Calculated properties

AlB$_{5}$N$_{6}$ [P$\bar{6}$2m] (+3% biaxial strain in the (0001) plane) was studied in PBE+D3(BJ), where its V/N equals 10 Å3/atom.

Experimentally, Ag (P63/mmc) has a volume of 17.81 Å³/atom (diffraction). Within WC, 2H-metallic silver is found to have a V/N of 17 Å3/atom.

Within PET-MAD-S 1.6 (machine-learned potential), AsAlNSb [R3m] is found to have a V/N of 21 Å3/atom.

Within PET-OMat-S (machine-learned potential), Ga$_{2}$InN$_{3}$ [P$\bar{3}$m1] is found to have a V/N of 11 Å3/atom.

Experiment gives unstrained PtAl2 (Fm-3m) a volume of 17.20 Å³/atom (diffraction). fluorite-type PtAl2 [Fm-3m] (+1% biaxial strain in the (001) plane) was studied in PBE, where its V/N equals 18 Å3/atom.

Cr$_{2}$VAs$_{2}$I$_{2}$ [C2/m] (-1% biaxial strain in the (001) plane) was studied in SevenNet-0 (machine-learned potential), where its V/N equals 23 Å3/atom.

In the lab, Ta2O5 (Pmmm) shows a volume of 12.73 Å³/atom (diffraction). Ta2O5 [Pmmn] was studied in PBEsol, where its V/N equals 14 Å3/atom.

WIrO4 [Cmmm] (-0.8% uniaxial strain along [010]) was studied in LDA, where its V/N equals 11 Å3/atom.

Within PBEsol, MgCd2Se3 [P21] (-0.5% uniaxial strain along [010]) (remark: doubtful: it relaxed to a cell whose proportions differ from the given one's by over 8%) is found to have a V/N of 27 Å3/atom.

SrNi$_{2}$Ge$_{2}$ [I4/mmm] (+2% uniaxial strain along [001]) was studied in PET-OMat-S (machine-learned potential), where its V/N equals 18 Å3/atom.

Within PBEsol, GeSiAs$_{2}$O [Cc] is found to have a V/N of 20 Å3/atom.

CuBiO$_{2}$ [Immm] was studied in vdW-DF-C09, where its V/N equals 16 Å3/atom.

ReSSe [P6$_{3}$mc] was studied in LDA, where its V/N equals 18 Å3/atom.

Within rigid-ion Morse (force field), TiSi$_{2}$O$_{6}$ [C2] (-2% biaxial strain in the (001) plane) is found to have a V/N of 14 Å3/atom.

Zn2SeTe [P3m1] (-1% biaxial strain in the (11-20) plane) was studied in PBE+D3, where its V/N equals 26 Å3/atom.

Pb4SnS4Te [R3m] (+3% uniaxial strain along [010]) was studied in LDA, where its V/N equals 26 Å3/atom.

Within PET-OMAD-S (machine-learned potential), PbCdS$_{2}$O$_{6}$ [Pm] is found to have a V/N of 13 Å3/atom.

Experiment gives YAlO3 (P63/mmc) a volume of 12.34 Å³/atom (diffraction). Within MACE-MPA-0 (machine-learned potential), YAlO3 [Imma] is found to have a V/N of 10 Å3/atom.

Within PBE, Fe$_{3}$Co$_{2}$Pt [Imma] is found to have a V/N of 12 Å3/atom.

As measured, MgAg (Pm-3m) has a volume of 18.00 Å³/atom (diffraction). B2 MgAg [Pm-3m] was studied in PBE, where its V/N equals 19 Å3/atom.

Measurements on unstrained Pb2SiSe4 (P21/c) find a volume of 27.97 Å³/atom (diffraction). Within PBEsol, Pb$_{2}$SiSe$_{4}$ [P2$_{1}$/c] (+0.75% biaxial strain in the (001) plane) is found to have a V/N of 28 Å3/atom.

Within PBE, GaAlSe$_{3}$ [C2/m] (at 0.5 GPa) is found to have a V/N of 23 Å3/atom.

In experiments on unstrained BaFe2As2 (I4/mmm), the volume is 20.43 Å³/atom (293 K, diffraction). tetragonal barium iron arsenide (+3% uniaxial strain along [110]) was studied in PBE (remark: doubtful), where its V/N equals 20 Å3/atom.

Within PBEsol, Pb3SiGe4 [P3m1] (+0.75% uniaxial strain along [1-100]) is found to have a V/N of 29 Å3/atom.